DFT-PBE predicts that La2CH [No. 166] has a N(E) within ~0.2 eV of EF of 0.439 states/eV per atom and an avg. Fermi velocity vF of 4.169 10⁵ m/s.
DFT (LDA) predicts that HfNiGe2 [Pmc21] (+1.5% biaxial strain in the (001) plane) has a N(E) within ~0.2 eV of EF of 0.569 states/eV per atom.
DFT-PBEsol predicts that Hf4NbN5 [I4/mmm] (+3% biaxial strain in the (001) plane) has a N(E) within ~0.2 eV of EF of 0.363 states/eV per atom, a ΔE vs. the undeformed cell of 39.99 meV atom⁻¹ and a mean in-plane stress σ∥ (positive = tensile) of 17.97 GPa.
rev-vdW-DF2 predicts that GaCBr [P-3m1] has a N(E) within ~0.2 eV of EF of 0.139 states/eV per atom.
PBE+D3(BJ) gives NbWSSe3 [No. 156] (ε_biax = -0.5% in the (0001) plane) a N(E) within ~0.2 eV of EF of 0.454 states/eV per atom.
DFT-PBEsol gives RuCoSi4 [No. 123] (at p = 16 GPa) a N(E) within ~0.2 eV of EF of 0.366 states/eV per atom.
DFT-PBEsol predicts that WTiO4 [No. 65] (+3% biaxial strain in (010), no Poisson relaxation) has a N(E) within ~0.2 eV of EF of 0.679 states/eV per atom, a ΔE vs. the undeformed cell of 37.10 meV atom⁻¹ and a mean in-plane stress σ∥ (positive = tensile) of 17.42 GPa.
DFT-PBEsol gives a nanosheet of WVTe4 a N(E) within ~0.2 eV of EF of 0.393 states/eV per atom.
DFT (r2SCAN) predicts that rock-salt ZrC [Fm-3m] (+3% uniaxial strain along [001]) has a N(E) within ~0.2 eV of EF of 0.135 states/eV per atom.
AM05 predicts that rhombohedral elemental bismuth [No. 166] (remark: doubtful) has a N(E) within ~0.2 eV of EF of 0.067 states/eV per atom.
DFT (r2SCAN) gives Ti3NbN4 [No. 123] a N(E) within ~0.2 eV of EF of 0.421 states/eV per atom.
DFT (r2SCAN) gives PtCo3Sn2Si2 [No. 6] a N(E) within ~0.2 eV of EF of 0.541 states/eV per atom.
DFT-PBE gives a nanosheet of ReMoS2Se2 a N(E) within ~0.2 eV of EF of 0.513 states/eV per atom.
PBE+D3(BJ) predicts that InB3N2P2 [P3m1] has a N(E) within ~0.2 eV of EF of 0.288 states/eV per atom.
rVV10 predicts that a nanosheet of HfTaSe2Te2 has a N(E) within ~0.2 eV of EF of 0.468 states/eV per atom.
TPSS gives gold (at p = 4 GPa) a N(E) within ~0.2 eV of EF of 0.278 states/eV per atom, an avg. Fermi velocity vF of 13.63 10⁵ m/s, an isotropically averaged Drude plasma energy of 9.007 eV and a direction-averaged resistivity scaling figure of merit (ρ0λ) of 8.380 10⁻¹⁶ Ω m². Experimentally, Au (Fm-3m) at ambient pressure has a plasma energy of 8.89 eV (Drude fit to optical data).
DFT (LDA) predicts that β-manganese(IV) oxide (-1.5% biaxial strain in (001), no Poisson relaxation) has a N(E) within ~0.2 eV of EF of 0.253 states/eV per atom and a maximum site-projected spin moment of 2.537 μ_B. Experimentally, unstrained MnO2 (P42/mnm) has an ordered moment of 2.34 μB (for Mn).
DFT (r2SCAN) predicts that PdCu5Sn2 [Pm] (+1% uniaxial strain along [100], other dimensions held) has a N(E) within ~0.2 eV of EF of 0.290 states/eV per atom, a ΔE vs. the undeformed cell of 0.708 meV atom⁻¹ and a stress along the uniaxial loading direction (positive for tension) of 1.709 GPa.
DFT-PBE predicts that Sn4GeSi3 [R3m] (+1% biaxial strain in the (0001) plane, other dimensions held) has a N(E) within ~0.2 eV of EF of 0.139 states/eV per atom.
DFT-PBE gives SrPbH4 [No. 187] (remark: doubtful) a N(E) within ~0.2 eV of EF of 0.047 states/eV per atom.
DFT-PBE predicts that TaHfS3Te [No. 156] (at p = 0.5 GPa) has a N(E) within ~0.2 eV of EF of 0.527 states/eV per atom.
DFT-PBE predicts that TaNbP2 [No. 25] ([001], [010] shear strain component = +3.6%) has a N(E) within ~0.2 eV of EF of 0.184 states/eV per atom.
AM05 gives Au3Ag3Sn2 [No. 187] a N(E) within ~0.2 eV of EF of 0.265 states/eV per atom.
SCAN predicts that niobium(IV) sulfide [No. 194] (at p = 8 GPa) has a N(E) within ~0.2 eV of EF of 0.797 states/eV per atom.